## B2 IrAl [Pm-3m, No. 221]
MS1 results
remark: doubtful
average Fermi velocity: 4.305 10⁵ m/s

## FeCo2Ga4 [I4/mmm, No. 139], under biaxial strain of -2.4% in the (001) plane
PBEsol results
largest on-site spin moment: 0.000 μ_B
elastic strain energy: 9.399 meV atom⁻¹
spin polarisation in the vicinity of the Fermi level: -23.07 %

## Cs2MnF2Br4 [I4/mmm, No. 139], lattice fixed to that of Cs2MnF2Cl4
PBEsol results
magnetic moment per atom: 0.33 μB/atom

## SrIrIn [Pnma, No. 62]
r²SCAN+rVV10 results
cell volume per atom: 23.4 Å3/atom

## H2CdF4 [C2/m], at 7.5 GPa
PBEsol results
lattice parameter a: 9.155 Å
cell length b: 3.791 Å
lattice parameter c: 3.748 Å
mass density: 4.913 g cm⁻³
average nearest-neighbour interatomic distance: 1.294 Å
shortest Cd–neighbor distance in the first coordination shell: 2.249 Å

## Hg4STe3 [R3m]
PET-MAD-S 1.6 (machine-learned potential) results
remark: without LO-TO splitting
highest optical phonon frequency at Γ: 237 cm-1

## Pb4SnSe2Te3 [R3m, No. 160]
MACE-MPA-0 (machine-learned potential) results
elastic constant C44: 30.66 GPa
isotropic Poisson ratio (VRH): 0.279
aggregate compressional wave velocity VP: 2.982 km/s
transverse wave speed cT in a polycrystalline solid: 1.651 km/s
Debye temperature from elastic constants: 171.2 K

## Fe2In [P-3m1, No. 164], lattice fixed to that of Fe2Al
WC results
average DOS within approximately ±0.2 eV of the Fermi level: 0.548 states/eV per atom
average Fermi velocity: 4.698 10⁵ m/s
spin polarisation in the vicinity of the Fermi level: -29.75 %
largest on-site spin moment: 2.208 μ_B

## Li3NpS4 [Fmmm, No. 69]
SevenNet-l3i5 (machine-learned potential) results
cell volume per atom: 18.4 Å3/atom

## ilmenite zinc metastannate, -1% uniaxial strain parallel to [0001]
PBEsol+D3 results
cell volume per atom: 11.4 Å3/atom

## Ba2GeTe4 [P21/m, No. 11]
r2SCAN results
lattice parameter a: 7.750 Å
cell length b: 7.705 Å
lattice parameter c: 9.599 Å
mass density: 5.233 g cm⁻³
average nearest-neighbour interatomic distance: 2.850 Å
lattice angle β of the conventional cell: 108.3 °

## tantalum diarsenide (TaAs2) [C2/m, No. 12]
AM05 results
calculated band gap: 0.00 eV

## MgSn5O6 [P4mm, No. 99]
MACE-MPA-0+D3(BJ) (machine-learned potential) results
B0: 51 GPa

## Rh2Cu7 [P-31m, No. 162]
PBEsol results
lowest optical-branch frequency at the BZ center (negative for an imaginary mode): 98.17 cm-1

## ZrGeO4 [I41/a], -1.5% biaxial strain in the (001) plane
r2SCAN results
lattice parameter a: 4.806 Å
lattice parameter c: 10.74 Å
mass density: 6.104 g cm⁻³
average nearest-neighbour interatomic distance: 1.823 Å
shortest Zr–neighbor distance in the first coordination shell: 2.118 Å
longest Zr–X distance (X = first-shell neighbor): 2.284 Å
lab value: unstrained ZrGeO4 (I41/a): a = 4.866, c = 10.55 Å (diffraction)

## TaPt [Pmma]
r²SCAN+rVV10 results
cell volume per atom: 16.0 Å3/atom

## RbKCu4Cl4I2 [Pm, No. 6], under biaxial strain of +4.5% in the (100) plane
HSE06 results
calculated band gap: 3.39 eV

## HfNbInC [P-3m1, No. 164]
PBEsol results
lowest optical-branch frequency at the BZ center (negative for an imaginary mode): 58.48 cm-1

## lanthanum tantalate (LaTaO4) [I41/amd, No. 141]
MACE-MPA-0 (machine-learned potential) results
cell volume per atom: 16.8 Å3/atom
lab value: LaTaO4 (Cmc21): volume 13.63 Å³/atom (diffraction)

## CoCuAl [I4mm, No. 107], at p = 8 GPa
N12 results
average DOS within approximately ±0.2 eV of the Fermi level: 0.424 states/eV per atom
average Fermi velocity: 4.327 10⁵ m/s

## POCl3 [Pmn21], at 3 GPa
rev-vdW-DF2 results
calculated direct gap Eg,dir: 4.311 eV

## Na3SiH7 [P4/mbm, No. 127]
PET-MAD-S 1.6 (machine-learned potential) results
elastic constant C44: 14.18 GPa
isotropic Poisson ratio (VRH): 0.286
aggregate compressional wave velocity VP: 5.480 km/s
transverse wave speed cT in a polycrystalline solid: 3.000 km/s
Debye temperature from elastic constants: 455.9 K

## YSCl [Pmmn]
rev-vdW-DF2 results
electron effective mass: 0.73 mₑ

## Ni3In [Pm-3m]
r2SCAN results
cell volume per atom: 12.7 Å3/atom